formula; symmetry; system; theory; remark; result; observed
BaSr2As2; P-3m1; -; MACE-MPA-0 (machine-learned potential); -; "elastic tensor component C44 24.77 GPa; maximum phonon frequency at Γ (simulation cell) 146.4 cm^-1; Poisson's ratio (Hill) 0.281; polycrystalline longitudinal sound velocity 3.545 km s⁻¹; aggregate shear-wave velocity VS 1.957 km s⁻¹; Debye temperature from elastic constants 196.2 K"; -
Cs2Li2SSe; P4mm; -; hybrid DFT (HSE06); -; "theoretical Eg^dir 3.502 eV; direction-averaged hole mass mh (harmonic mean) 1.069 m_e"; -
ScHfIrRh; F-43m; -; mBEEF; -; theoretical band gap 0.00 eV; -
VTi2SiC4; P3m1; -; DFT (PBEsol); -; "elastic tensor component C33 314.6 GPa; elastic tensor component C44 28.48 GPa; Poisson's ratio (Hill) 0.368; polycrystalline longitudinal sound velocity 8.226 km s⁻¹; aggregate shear-wave velocity VS 3.757 km s⁻¹; Debye temperature from elastic constants 554.5 K"; -
Sc4PAs3; Cmmm; +3% uniaxial strain along [010]; DFT (r2SCAN); without LO-TO splitting; highest phonon wavenumber at q = 0 (without LO–TO splitting) 294 cm^-1; -
ordered Mg0.25Zn0.75Te; P-43m; -3% biaxial strain in the (110) plane; MACE-MPA-0+D3(BJ) (machine-learned potential); -; volume per atom 28.9 Å³ per atom; -
SrMgZn; P4/nmm; -; rev-vdW-DF2; -; volume per atom 27.7 Å³ per atom; -
AgAlO2; Pna21; -2.4% biaxial strain in the (001) plane; DFT (PBEsol); -; volume per atom 12.2 Å³ per atom; unstrained AgAlO2 (Pna21): volume 12.73 Å³/atom (diffraction)
HfTa2WO10; P4mm; -; CHGNet 0.3.0 (machine-learned potential); -; min. optical phonon freq. at Γ (imag. as negative) 30.04 cm^-1; -
calcite calcium carbonate; R-3c; at 4 GPa; SevenNet-0+D3(BJ) (machine-learned potential); -; volume per atom 11.8 Å³ per atom; CaCO3 (R-3c) at ambient pressure: volume 12.25 Å³/atom (297 K, diffraction)
W6B3C; Amm2; -; DFT (r2SCAN); -; volume per atom 11.4 Å³ per atom; -
stannite CuZn2InS4; I-42m; +2.4% uniaxial strain along [110]; hybrid DFT (HSE06); -; volume per atom 20.9 Å³ per atom; -